Computed values

According to DFT (PBEsol), CuMoF6 [P3] (remark: doubtful) has a magnetic moment of 0.1 μB per atom.
According to r2SCAN meta-GGA, TaW4CrN6 [P-6m2] has a magnetic moment of 0.3 μB per atom.
At the DFT (PBEsol) level, VFe [P4/mmm] shows a magnetic moment of 0.8 μB per atom. Experiment gives VFe (Pm-3m) a saturation moment per atom of 0.41 μB (saturation magnetisation).
At the PBEsol+SOC level, CrMoO₃ (chromium molybdenum oxide) [R3̄c] shows a magnetic moment of 0.8 μB per atom.
At the DFT-LDA level, Cr2MoZn12 [I4/m] (on the lattice of Cr2MoAu12) shows a magnetic moment of 0.5 μB per atom.
At the AM05 level, KNaMnH₆ (potassium sodium manganese hydride) [I4̄m2] shows a magnetic moment of 0.3 μB per atom.
According to r2SCAN meta-GGA, Ba₃IrO₆ (barium iridium oxide) [C2/m] has a magnetic moment of 0.3 μB per atom.
According to HSE06 hybrid DFT, V2GaS4 [I41/amd] (+2% uniaxial strain along [110], other dimensions held) has a magnetic moment of 0.0 μB per atom.
At the DFT (PBEsol) level, Ba₂SrMnO₆ (barium strontium manganese oxide) [Fm3̄m] shows a magnetic moment of 0.1 μB per atom.
At the r2SCAN meta-GGA level, VSn₃S₅Se₃ [Cm] shows a magnetic moment of 0.1 μB per atom.
At the LDA (VWN) level, CrAu2 [I4/mmm] (+2.4% uniaxial strain along [001]) shows a magnetic moment of 0.0 μB per atom.
At the HSE06+D3(BJ) level, TiVSn2S8 [P2/m] (-1% biaxial strain in the (001) plane) shows a magnetic moment of 0.1 μB per atom.
At the HSE06 hybrid DFT level, BaCuMnTe₃ (barium copper manganese telluride) [P2₁/m] (in the unit cell of BaCuMnSe₃) (remark: doubtful: the run may have ended in a false, metastable or unconverged electronic or spin state) shows a magnetic moment of 0.3 μB per atom.
At the OFR2 level, cesium tetrafluoromanganate(II) [I4/mmm] shows a magnetic moment of 0.0 μB per atom.
According to r2SCAN meta-GGA, intermetallic NbWFe₂Co₈ [P4̄m2] has a magnetic moment of 1.4 μB per atom.
According to HSE06 hybrid DFT, Mn3Pt5 [P2/m] has a magnetic moment of 0.0 μB per atom.